DFT results

When CoP3 (space group Im-3) is calculated with vdW-DF3-opt2, the bulk modulus is 154 GPa. Measurements on CoP3 (Im-3) find a bulk modulus of 152 GPa (skutterudite).
When RhSn2 (space group I4/mcm) is calculated with vdW-DF2, the formation energy is -0.15 eV/atom.
We ran DFT (PBEsol) on ilmenite sodium bismuthate(V) and found that its lattice constant a is 5.603 Å and its lattice constant c is 16.050 Å. In the lab, it shows a = 5.56, c = 16.02 Å (diffraction).
We ran DFT (r2SCAN) on pyrite-type zinc disulfide and found that its cohesive energy is 2.95 eV per atom.
When LuCo3B2 (space group P6/mmm) is calculated with DFT (r2SCAN), the formation energy is -0.44 eV/atom.
When NiSO4·H2O (space group C2/c) is calculated with r2SCAN+rVV10, the cohesive energy is 4.36 eV per atom.
When cotunnite (lead dichloride) is calculated with optB88-vdW, the formation energy is -1.41 eV/atom. In the lab, it shows a formation enthalpy of -359 kJ/mol, or -1.24 eV/atom (standard enthalpy quoted from a thermochemical table).
We ran rVV10 on inverse spinel ferrosoferric oxide and found that its lattice constant a is 8.415 Å. Experiment gives it a = 8.39 Å (spinel, 293 K).
We ran r2SCAN0 on Li2SO4·H2O (space group P2_1, no. 4) and found that its formation energy is -1.79 eV/atom. In the lab, it shows a formation enthalpy of -414.2 kcal/mol for Li2SO4(H2O) (298 K).
When α-V2O5 (space group Pmmn) is calculated with DFT (r2SCAN), the lattice constant b is 11.523 Å and the lattice constant c is 4.362 Å. As measured, it has a = 3.545, b = 11.498, c = 4.345 Å (diffraction, on the paper's own axes).
We ran PBE0 on orthorhombic lithium gallium sulfide and found that its computed band gap is 4.94 eV. In the lab, it shows a band gap of 4.15 eV.
We ran vdW-DF2 on InHg7S6Cl5 (space group P-1, no. 2) and found that its volume is 29.0 Å³/atom. When it is measured, the volume is 25.02 Å³/atom (293 K, diffraction).
We ran HSEsol on D019 InSc3 and found that its Debye temperature is 376 K. Measurements on it find a Debye temperature of 343 K (from elastic constants, sound velocity).
We ran DD-r2SCANH with spin-orbit coupling on rhombohedral antimony(III) iodide (lattice parameters and atomic positions from r2SCAN+rVV10) and found that its computed least direct gap is 2.56 eV. Measurements on SbI3 (R-3) find a band gap of 2.2 eV.
When NdB4 (space group P4/mbm) is calculated with r2SCAN-L, the formation energy is -0.60 eV/atom. When NdB4 (P4/mbm) is measured, the formation enthalpy is -266 kJ/mol (give or take 0.016, at 298 K).
We ran MS2 on diboron trisulfide-I and found that its volume is 22.2 Å³/atom. In the lab, it shows a volume of 20.04 Å³/atom (diffraction).
We ran r2SCAN+rVV10 on InYBa2Te5 (space group Cmc2_1, no. 36) and found that its cohesive energy is 4.23 eV per atom.
When CsCl-type ZnTm is calculated with HSE06+D3, the volume is 20.6 Å³/atom. In the lab, it shows a volume of 21.70 Å³/atom (diffraction).
We ran r2SCAN+D4 on B2 AlPd and found that its volume is 14.1 Å³/atom.
We ran rev-vdW-DF2 on dolomite calcium magnesium dicarbonate and found that its formation energy is -2.29 eV/atom. In experiments on CaMg(CO3)2 (R-3), the formation enthalpy is -2324.5 kJ/mol (dolomite, 298 K, calorimetry).
We ran hybrid DFT (HSE06) on wakefieldite (yttrium vanadate) and found that its computed band gap is 4.59 eV. As measured, it has a band gap of 3.8 eV (zircon, single crystal, optical absorption and reflectance).
When columbite cobalt(II) niobate is calculated with HSEsol, the computed least direct gap is 3.53 eV.
When ytterbium dititanate (space group Fd-3m, no. 227) is calculated with revPBE+D3, the magnetic moment is 0.18 μB/atom.
We ran mTASK on Ag2WO4 (space group Pnn2) (on the r2SCAN structure) and found that its computed least direct gap is 2.49 eV. In the lab, it shows an optical gap of 3.22 eV (at an unstated temperature, on a commercial sample).
We ran r2SCAN+rVV10 on ferroelectric LiTaO3 (space group R3c) and found that its computed band gap is 4.38 eV. When it is measured, the band gap is 4.6 eV.
When NbCuCs2Se4 (space group Fddd, no. 70) is calculated with AM05, the formation energy is -0.96 eV/atom.
When zinc-blende ZnSe is calculated with OFR2, the computed band gap is 1.50 eV. Experiment gives it a band gap of 2.67 eV (cubic, 300 K).
We ran BLYP on CsSnI3 (space group Pnma) (remark: it relaxed far from the starting structure) and found that its lattice constant a is 9.205 Å, its lattice constant b is 12.824 Å and its lattice constant c is 8.958 Å. As measured, it has a = 10.35, b = 4.763, c = 17.684 Å (300 K, X-ray diffraction, on the paper's own axes).
When BIBO (BiBO) is calculated with DFT (PBE) (remark: it relaxed far from the starting structure), the formation energy is -2.14 eV/atom.
We ran hybrid DFT (HSE06) on Mo10Ag6O33 (space group P-1, no. 2) (remark: it relaxed far from the starting structure; of the electrons alone, at long wavelengths) and found that its refractive index is 1.98 and its birefringence is 0.139.
We ran revTPSS on chiolite (Al3Na5F14) and found that its volume is 11.9 Å³/atom. In experiments on it, the volume is 11.63 Å³/atom (diffraction).
We ran r2SCAN+rVV10 on tetragonal thallium indium selenide and found that its isotropic shear modulus is 16.4 GPa, its isotropic Young's modulus is 42.0 GPa, its isotropic Poisson's ratio is 0.281, its elastic constant C11 is 49.9 GPa, its elastic constant C12 is 18.8 GPa and its elastic constant C13 is 18.2 GPa. Measurements on TlInSe2 (I4/mcm) find a C11 of 42.11 GPa (single crystal, ultrasonic pulse-echo overlap), a C12 of 12.59 GPa (single crystal, ultrasonic pulse-echo overlap) and a C13 of 8.93 GPa (single crystal, ultrasonic pulse-echo overlap).